Calculations on LiAg2SbS4 (space group I-4) (-0.5% uniaxial strain along [110]) with PBEsol+D3(BJ) yield a calculated energy gap of 0.84 eV.
Calculations on HfMgN2 (space group R-3m) with GGA-PBEsol yield an enthalpy of formation of -1.63 eV atom⁻¹.
Calculations on Ca4SrO5 (space group C2/m) ((001)-plane biaxial strain: -1.6%) with HISS yield a calculated energy gap of 5.97 eV.
Calculations on V2Ni2ZnO8 (space group Cmce) with GGA-PBEsol yield a net spin moment of 0.31 μ_B/atom.
Calculations on Co2TiP2 (space group P-3m1) with GGA-PBEsol yield an electron-phonon resistivity at 300 K of 30.0 μΩ cm.
Calculations on In3RuFe2 (space group P4/mmm) with HSE06 hybrid DFT yield a net spin moment of 0.99 μ_B/atom.
Calculations on Bi5SbWO12 (space group P1) ((010)-plane biaxial strain: +3%) with r2SCAN meta-GGA yield a (010) out-of-plane strain of -1.694 %.
With HSE06 hybrid DFT, we obtain for Bi4AlIn3 (space group R3m) a calculated energy gap of 0.00 eV.
With GGA-PBEsol, we obtain for Zr6C3N2 (space group C2/m) a near-Fermi-level density of states (DOS, window half-width ≈ 0.4 eV) of 0.305 states/eV per atom, an arithmetic mean of the Voigt and Reuss shear moduli of 146.8 GPa, an E_VRH of 356.7 GPa, a VRH Poisson's ratio of 0.215, a longitudinal sound velocity vl (polycrystalline) of 7.700 km s⁻¹ and an aggregate shear-wave velocity VS of 4.638 km s⁻¹.
With rVV10, we obtain for Sc2PbS4 (space group R-3m) a me* of 1.89 m0.
With r2SCAN meta-GGA, we obtain for Mn3CaO6 (space group R3) a net spin moment of 0.10 μ_B/atom.
With GGA-PBEsol, we obtain for WN (space group Pnma) (remark: without LO-TO splitting) a top zone-centre optical mode of 645 cm⁻¹.
With r2SCAN meta-GGA, we obtain for Cr3Si-type trimolybdenum silicide an enthalpy of formation of -0.33 eV atom⁻¹. Experiment gives it a formation enthalpy of -118.4 kJ/mol (298 K, thermochemical tables).
With r2SCAN meta-GGA, we obtain for CdBaS2 (space group R-3m) an enthalpy of formation of -1.38 eV atom⁻¹.
Calculations on Ti3S3Se2Te (space group R3) (at 0.5 gigapascals) with HSE06+D3(BJ) yield a calculated energy gap of 0.00 eV.
Calculations on BiCa3Ba3Sb2H3 (space group R32) with r2SCAN meta-GGA yield an enthalpy of formation of -0.99 eV atom⁻¹.
Calculations on Sc2SiO5 (space group Cmc21) with HSE12 yield a calculated direct band gap of 6.541 eV.
Calculations on Pb3PtBa (space group I4mm) with DFT-LDA yield an enthalpy of formation of -0.51 eV atom⁻¹.
With HSE06 hybrid DFT, we obtain for AlInAg2S2Se2 (space group C2) a calculated direct band gap of 1.953 eV.
Calculations on VCsOBr2Cl2 (space group C2) with HSE06 hybrid DFT (remark: doubtful: the cell and its end members may not have kept one structure) yield an enthalpy of mixing ΔH_mix from the C2 end members CsVOCl4 and CsVOBr4 of -1.721 meV/atom.
Calculations on Zn3Hg2S2Te3 (space group R3m) ((10-10)-plane biaxial strain: +0.5%) with r2SCAN+rVV10 yield a mean atomic volume of 27.1 Å³/atom.
Calculations on CuNiLaSi (space group P-6m2) with PET-OMat-S (machine-learned potential) (remark: without LO-TO splitting) yield a top zone-centre optical mode of 332 cm⁻¹.
With optB86b-vdW, we obtain for BiMg2Ag3O6 (space group C2/m) an enthalpy of formation of -1.43 eV atom⁻¹.
Calculations on In2AsSb (space group C2/m) with r2SCAN meta-GGA yield a near-Fermi-level density of states (DOS, window half-width ≈ 0.4 eV) of 0.466 states/eV per atom.
Calculations on Cd3Hg2S5 (space group R3m) (using the Hg2Zn3S5 cell parameters) with r2SCAN+D4 yield a calculated energy gap of 0.93 eV.
Calculations on RhFe2Cr (space group I4/mmm) with vdW-DF-cx+SOC (remark: doubtful) yield a near-Fermi-level density of states (DOS, window half-width ≈ 0.2 eV) of 1.274 states/eV per atom, a maximum spin magnetic moment on a single atom of 2.032 Bohr magnetons and a maximum on-site orbital magnetic moment (absolute value) of 0.050 Bohr magnetons.
With r2SCAN meta-GGA, we obtain for TaHfMg2N4 (space group P2/m) a mean atomic volume of 10.8 Å³/atom.
Calculations on Ti2ZrHfN4 (space group Pmm2) with optB86b-vdW yield an enthalpy of formation of -1.85 eV atom⁻¹.
Calculations on V2AuCu (space group P4mm) with PET-MAD-S 1.6 (machine-learned potential) yield a mean atomic volume of 13.9 Å³/atom.
With v2-sregTM, we obtain for GaZnSrN (space group P4/nmm) a calculated energy gap of 0.00 eV.
With mBEEF, we obtain for TlMgNaF4 (space group I4mm) a mean atomic volume of 15.6 Å³/atom.
Calculations on NiCoRuW (space group Pmmm) ((001)-plane biaxial strain: +2%) with r2SCAN meta-GGA (remark: without LO-TO splitting) yield a top zone-centre optical mode of 262 cm⁻¹.